Calculated properties

When theta-CuGa$_2$ is calculated with r²SCAN+rVV10, the energy of formation is -0.09 eV/atom.
We ran r²SCAN on Zr3NbNi2N (Fd-3m) and found that its energy of formation is -0.82 eV/atom.
As measured, PbF4 (I4/mmm) has a formation enthalpy of -222.3 kcal/mol (single crystal, 298 K). We ran optB86b-vdW on PbF$_4$ (I4/mmm) and found that its energy of formation is -1.90 eV/atom.
We ran r²SCAN on TiV$_4$B$_6$ (Cmmm) and found that its energy of formation is -0.95 eV/atom.
We ran r²SCAN on CaBe$_2$Zn$_9$ (I4$_1$/amd) and found that its energy of formation is -0.16 eV/atom.
We ran r²SCAN on SnGe2O6 (P42/mnm) and found that its energy of formation is -1.79 eV/atom.
We ran r²SCAN+rVV10 on ReTeSe (F-43m) and found that its energy of formation is -0.30 eV/atom.
We ran r²SCAN on Y$_3$Mg$_4$In$_7$Sn$_4$N$_{18}$ (P3) and found that its energy of formation is -0.53 eV/atom.
We ran r²SCAN on Ir$_2$WO$_6$ (P4$_2$/mnm) and found that its energy of formation is -1.38 eV/atom.
We ran r²SCAN on PdO$_2$ (R-3m) and found that its energy of formation is -0.42 eV/atom.
In experiments on HBO2 (III, orthorhombic, Pnma), the formation enthalpy is -188.5 kcal/mol (single crystal, 298 K, solution calorimetry). We ran r²SCAN on HBO$_2$ (P1) and found that its energy of formation is -1.96 eV/atom.
We ran r²SCAN on LaNb$_3$O$_8$ (Amm2) and found that its energy of formation is -3.05 eV/atom.
We ran HSE06+D3 on Pb$_2$Bi$_2$Te$_2$Se$_2$S (P-3m1) and found that its energy of formation is -0.45 eV/atom.
When FeHf$_4$S$_8$ (F-43m) is calculated with r²SCAN+rVV10, the energy of formation is -1.59 eV/atom.
We ran r²SCAN on MgMnB$_4$ (Pbam) and found that its energy of formation is -0.29 eV/atom.
We ran GGA-PBEsol on VCoB (P-62m) and found that its energy of formation is -0.60 eV/atom.
When Ce$_2$O$_2$Se (I4/mmm) is calculated with r²SCAN, the energy of formation is -3.31 eV/atom.
We ran r²SCAN on ZnBeS$_2$ (P-4m2) and found that its energy of formation is -1.07 eV/atom.
When CaPd$_3$O$_4$ (Pm-3n) is calculated with r²SCAN, the energy of formation is -1.35 eV/atom.
When Rb2O2 (Immm) is measured, the formation enthalpy is -472 kJ/mol (298 K). When Rb$_2$O$_2$ (Immm) is calculated with r²SCAN, the energy of formation is -1.12 eV/atom.
Measurements on PtPb (P63/mmc) find a formation enthalpy of -69.39 kJ/mol (high-temperature direct synthesis calorimetry). We ran r²SCAN on hexagonal PtPb and found that its energy of formation is -0.30 eV/atom.
When monoclinic Cs₂GaORbS₂ (P2₁/c) is calculated with r²SCAN, the energy of formation is -1.50 eV/atom.
When tetragonal BaPtH₃ (No. 139) is calculated with r²SCAN+rVV10, the energy of formation is -0.66 eV/atom.
When In3Te4 (R-3m) is calculated with rev-vdW-DF2, the energy of formation is -0.28 eV/atom.